{"compound": "chalcopyrite AgGaS2", "space_group": "I-42d", "system": "geometry optimized with r2SCAN", "method": "GLLB-SC", "computed band gap Eg [eV]": 2.31, "lab value": "band gap = 2.7 eV (77 K, photoluminescence excitation)"}